Calculated properties

Crystal	Symmetry	Case	Method	Remark	Result	experiment
Cd5SSe2Te2	No. 44	-	PET-MAD-S 1.6 (machine-learned potential)	without LO-TO splitting	highest Γ-point phonon frequency 204 cm⁻¹	-
MoCrB4	P6/mmm	+2.25% uniaxial strain along [1-100]	PBE	-	unit-cell parameter a 3.070 Å; c 6.254 Å; crystal density 6.299 g cm⁻³; nearest-neighbor distance averaged over all atoms 1.951 Å; distance from chromium to the closest atom in its first coordination shell 2.290 Å; longest Cr bond length in the first coordination shell 2.318 Å	-
TiPdSi2	No. 26	+1% biaxial strain in the (100) plane	PBEsol	-	longest Pd bond length in the first coordination shell 2.836 Å; ε⊥ (normal to the (100) plane) -1.243 %	-
SnSi2O6	No. 21	on the lattice of GeSi2O6	PBE	-	calculated direct band gap 3.371 eV	-
ScAuSi	No. 187	-1.5% biaxial strain in the (0001) plane	PBEsol	-	atomic volume 17.0 A^3/atom	unstrained ScAuSi (P-6m2): volume 17.42 Å³/atom (diffraction)
octalithium plumbate	No. 148	-	SevenNet-l3i5+D3(BJ) (machine-learned potential)	-	atomic volume 9.1 A^3/atom	volume 9.24 Å³/atom (diffraction)
half-Heusler ZrCoBi	-	+1.5% uniaxial strain along [110]	PBEsol	without LO-TO splitting	highest Γ-point phonon frequency 224 cm⁻¹	-
Fe7Co	No. 10	-2% uniaxial strain along [010]	MEAM (force field)	-	strain energy 3.440 meV atom⁻¹; σ (uniaxial, tension positive) -4.643 GPa	-